Computed values

When Ag2TlInS4 in I-4 is calculated with PBEsol, the bulk modulus is 60 GPa.

When the (110) surface of RbAlO2 in I-42d (7.9 Å film) is calculated with r2SCAN+D3(BJ)-ATM, the electron affinity is 1.40 eV.

We ran r2SCAN+D3(BJ) on TaPtSe5 in Cmcm and found that its density of states within about 0.4 eV of the Fermi level is 0.251 states/eV per atom.

We ran HSE06 on a (11-20) slab of ZnInF6 in R-3 (slab thickness = 5.3 Å) and found that its density of states within about 0.2 eV of the Fermi level is 0.618 states/eV per atom.

We ran HSE06 on In3AlGa3P2As5 in Cm and found that its shear modulus (Hill average) is 40.15 GPa, its Young's modulus (Hill average) is 100.9 GPa, its energy of mixing from In3Al4P2As5 and In3Ga4P2As5 in the Cm structure is 0.168 meV/atom, its Poisson's ratio (Hill average) is 0.256, its Vickers hardness (empirical estimate) is 6.063 GPa and its longitudinal speed of sound in a polycrystal is 4.981 km/s.

When a neutral aluminum vacancy defect in Mg3PdGa2Al3 in P31m (27-atom cell, μ_i = μ_i(pure element)) is calculated with PBEsol, the formation energy is 1.58 eV.

When a (100) slab of LaNi2BiSb in P4/nmm (slab thickness = 6.8 Å) is calculated with PBEsol, the work function is 3.96 eV.

We ran HSE06 on a neutral zinc vacancy defect in Pd5Zn in P-62m (supercell size: 36 atoms, chemical potential limit: Pd-rich) (remark: doubtful: it includes the strain energy of another functional's geometry) and found that its formation energy is 1.51 eV.

We ran PBEsol on zinc replacing silicon in IrNiSi in F-43m (substitution level 1/8) (remark: doubtful) and found that its substitution energy is 2.92 eV.

When a (001) slab of orthorhombic CV2 (slab thickness = 12.5 Å) is calculated with SevenNet-l3i5 (machine-learned potential), the surface energy is 3.65 J/m2.

When Mg4Zn3HgF8 in R-3m is calculated with r²SCAN, the density of states within about 0.4 eV of the Fermi level is 0.123 states/eV per atom.

We ran MS-B86bl on a neutral palladium-on-hafnium antisite defect in HfPd2Au in P4/mmm (32-atom supercell) and found that its density of states within about 0.4 eV of the Fermi level is 0.331 states/eV per atom.

When a neutral P interstitial in K2P3 in Fmmm (30-atom cell) is calculated with HSE06, the calculated widest gap near the Fermi level is 0.670 eV, the calculated gap between filled and empty levels is 0.670 eV, the net spin moment of the cell is 1 μB and the largest spin moment on one atom is 0.135 μB.

We ran r²SCAN on a (010) slab of Sr2Cu in Pnma (slab thickness = 6.4 Å) and found that its mean distance to the nearest neighbour is 2.889 Å, its distance between the film's outermost nuclei is 4.425 Å and its shortest distance between two atoms is 2.411 Å.

We ran vdW-DF-cx on Cu substituting for Au in Hf5Co2Au in I4/mcm (1 in 4) (remark: doubtful: it includes the strain energy of another functional's geometry) and found that its substitution energy is 1.03 eV.

When a film, in (11-20) orientation, of Co3Cu (~7 Å thick ({110} of the parent cubic lattice)) is calculated with r²SCAN, the density of states within about 0.2 eV of the Fermi level is 0.778 states/eV per atom, the spin polarisation near the Fermi level is -57.07 % and the largest spin moment on one atom is 2.074 μB.

When Cu2MoCl6 in R-3 is calculated with LDA, the density of states within about 0.2 eV of the Fermi level is 0.477 states/eV per atom, the spin polarisation near the Fermi level is 99.98 % and the largest spin moment on one atom is 1.635 μB.

When KSrRhH6 in F-43m is calculated with DSH, the calculated widest gap near the Fermi level is 5.796 eV and the calculated gap between filled and empty levels is 5.796 eV.

We ran PET-OMAD-S+D3(BJ) (machine-learned potential) on Mg2Cd2STe3 in Cm (remark: without LO-TO splitting) and found that its highest zone-center phonon frequency is 318 cm-1.

We ran LDA on PbCdSn2Se2S2 in C2/m (remark: doubtful: it includes the strain energy of another functional's geometry) and found that its formation energy is -0.49 eV/atom.

We ran HSE06 on a (110) slab of BeHgS2 in I-42d (slab thickness = 5.8 Å) and found that its ionization energy is 6.81 eV.

When Nb substituting for Ta in Ta2W3C5 in P-6m2 (25% Nb) is calculated with PBEsol, the density of states within about 0.4 eV of the Fermi level is 0.415 states/eV per atom.

When the (101) surface of LaTeSe2O in P4/nmm (7.9 Å film) is calculated with r²SCAN, the surface energy is 0.62 J/m2.

We ran optB88-vdW on the (111) surface of RuRh3 in Pm-3m (8.7 Å film) and found that its work function is 5.29 eV.

When Ra2PbTeO6 in Fm-3m is calculated with MS-B86bl, the mean electron effective mass is 0.36 m_e.

We ran BEEF-vdW on NbMo3S7Se in Pm (remark: doubtful) and found that its density of states within about 0.4 eV of the Fermi level is 0.282 states/eV per atom.

When the (100) surface of BaAg2SiSe2Te2 in C2 (14.7 Å film) is calculated with PBEsol (remark: doubtful: the cells may differ in a second way, such as a distortion that only some of them made, so their differences needn't come from the stated change), the electron affinity is 4.07 eV.

We ran rVV10 on UCoGe in Pnma and found that its net magnetic moment is 0.41 μB/atom. Experimentally, it has a saturation moment per atom of 0.02333 μB (orthorhombic TiNiSi-type, 2 K, magnetization).

We ran PBEsol on LaB4C4 in P-6m2 and found that its volume is 12.8 Å³/atom.

We ran PBEsol on a (100) slab of MgMnSi in P4/nmm (slab thickness = 5.7 Å) and found that its mean distance to the nearest neighbour is 2.473 Å, its distance between the film's outermost nuclei is 3.905 Å and its shortest distance between two atoms is 2.338 Å.

We ran LDA on MgPbSSe in P-6m2 and found that its hole mass (harmonic mean over directions) is 0.288 m_e.

When Ca2Pt4NiGe3 in P-4m2 is calculated with r²SCAN, the lattice constant a is 4.103 Å and the lattice constant c is 10.68 Å.